Calculated properties

ScBa2NbO6 (space group P4/mmm, No. 123), biaxial ε_∥ = +0.8%, (001) plane by DFT-r2SCAN -> volume 14.2 Å³ per atom
TiCu (space group P63/mmc) by MACE-MPA-0 (machine-learned potential) -> volume 16.7 Å³ per atom [measured: TiCu (P4/mmm): volume 14.08 Å³/atom (diffraction)]
gray Se by DFT (LDA) (remark: doubtful: it relaxed to a cell whose proportions differ from the given one's by over 8%) -> volume 23.0 Å³ per atom [measured: volume 26.10 Å³/atom (diffraction)]
Co3InN (space group Pm-3m, No. 221) by DFT-PBEsol -> volume 11.0 Å³ per atom